{"compound": "L21 Pd2TiSn", "method": "revPBE", "net magnetic moment μ [μB/atom]": 0.00}
{"compound": "post-perovskite calcium iridate", "measured": "saturation moment per atom = 0.008 μB (polycrystal, 5 K, SQUID magnetometry)", "method": "r²SCAN+D3", "remark": "in its own antiferromagnetic order", "net magnetic moment μ [μB/atom]": 0.00}
{"compound": "Mo2S3 (molybdenum sesquisulfide)", "space_group": "P2_1/m", "method": "OFR2", "net magnetic moment μ [μB/atom]": 0.00}
{"compound": "CrF3", "space_group": "R-3c", "method": "B3LYP", "remark": "in its own antiferromagnetic order", "net magnetic moment μ [μB/atom]": 0.00}
{"compound": "WCl4 (tungsten tetrachloride)", "space_group": "C2/m", "method": "r²SCAN+D3", "net magnetic moment μ [μB/atom]": 0.00}
{"compound": "B2 cobalt aluminide", "method": "r²SCAN0", "remark": "in its own antiferromagnetic order", "net magnetic moment μ [μB/atom]": 0.00}
{"compound": "Ca4GdO(BO3)3 (GdCOB)", "space_group": "Cm", "method": "r²SCAN+D3", "remark": "in its own antiferromagnetic order", "net magnetic moment μ [μB/atom]": 0.00}
{"compound": "MnNi", "space_group": "P4/mmm", "method": "r²SCAN0", "net magnetic moment μ [μB/atom]": 2.50}